Simulation summary

Mo₂HgSe₄ (P3̄m1, #164) by r²SCAN => bulk modulus 34 GPa
PbRuHf₂ (P4/nmm, #129), (001) surface plane by r²SCAN => surface energy 0.19 J/m²
Cs₂₀As₄PoS₁₅F₈ (Cm, #8) by HSEsol => net moment 0.00 μB per atom
MoGa6Al7Sb6As7N (R3) by r2SCAN+rVV10 => density 4.87 g/cm³, energy above competing phases 220 meV/atom, cohesive energy 3.61 eV/atom
Na2Li2Ru7Ga2Al6 (P4/nmm) by r2SCAN+rVV10 => density 5.62 g/cm³, energy above competing phases 33 meV/atom, cohesive energy 4.75 eV/atom, states at Fermi level 0.64 per eV per atom
OsCo₂Ge₄Te₂ (P2₁/c, #14), (100) surface plane, sites: 1 by the study of adsorption in the RPA (on RPBE's orbitals and r2SCAN's structures) => adsorption energy of H in the RPA -0.20 eV
Al₂MgCaLi₂N₄ (P1, #1) by r²SCAN => bulk modulus 118 GPa
cubic silver phosphate by r2SCANh => volume 13.6 Å³ per atom [observed: volume 13.68 Å³/atom (diffraction)]
Ti2W3N6 (P63/mcm) by r²SCAN => largest atomic moment 0.62 μB, magnetisation 0.20 T, size of the spin polarisation at Fermi level 99 %, lead of parallel spins over the best other order 13 meV per magnetic atom
BS (C2/m), (20-1) surface by r2SCAN+rVV10 => surface energy 0.14 J/m²
Sc₃₁AgSe₃₂S₁₆ (P1̄, #2) by r2SCANh => calculated least direct gap 0.93 eV, calculated band gap with spin-orbit coupling 0.79 eV, density 4.05 g/cm³, energy above competing phases 23 meV/atom
Mo₈Pd₇Nb₁₄Se₈S₃₂ (R3m, #160) by r²SCAN => density 5.75 g/cm³, energy above competing phases 60 meV/atom, cohesive energy 5.01 eV/atom, states at Fermi level 0.22 per eV per atom
Ce3Sc4N8 (R-3m) by r²SCAN => density 5.63 g/cm³, energy above competing phases 276 meV/atom, cohesive energy 6.05 eV/atom
Ag₂Pt₄RuNi₂ (P3̄m1, #164) by r²SCAN => shear modulus 72 GPa, Young's modulus 192 GPa
Rb₃₁GaB₂F₈Br₂₄Cl₆ (R3m, #160) by r2SCAN+rVV10 => density 3.30 g/cm³, cohesive energy 3.47 eV/atom
pyrite-type platinum dibismuthide (Pa3̄, #205), spin-restricted by r2SCAN+rVV10 => energy of formation -0.27 eV per atom